First-principles data

Ga$_{2}$B$_{2}$AsP$_{3}$ [Pm, monoclinic] by r²SCAN → lowest zone-center optical phonon frequency (negative if imaginary) 86.77 cm⁻¹
BiMgK [P4/nmm, tetragonal], at 4 GPa by r²SCAN → lowest zone-center optical phonon frequency (negative if imaginary) 61.52 cm⁻¹, average κ$_{L}$ at 300 K 6.259 W/(m K), phonon thermal conductivity κ$_{ph}$ in the plane normal to c at 300 K 7.919 W/(m K), lattice contribution to the c-axis thermal conductivity at 300 K 2.940 W/(m K), κ$_{l}$,avg (300 K, no isotope scattering) 6.389 W/(m K); vs lab value: BiMgK (P4/nmm) at ambient pressure: thermal conductivity = 0.929 W/(m K) (single crystal, along c, 300 K, steady-state heater and sink), thermal conductivity = 3.4 W/(m K) (single crystal, in the basal plane, 300 K, steady-state heater and sink)
Cu$_{3}$PtSr$_{2}$ [R-3m, rhombohedral] by HSE → lowest zone-center optical phonon frequency (negative if imaginary) 60.28 cm⁻¹
Rb$_{2}$KBP$_{2}$ [I4/mmm, tetragonal] by GGA-PBEsol → lowest zone-center optical phonon frequency (negative if imaginary) -50.63 cm⁻¹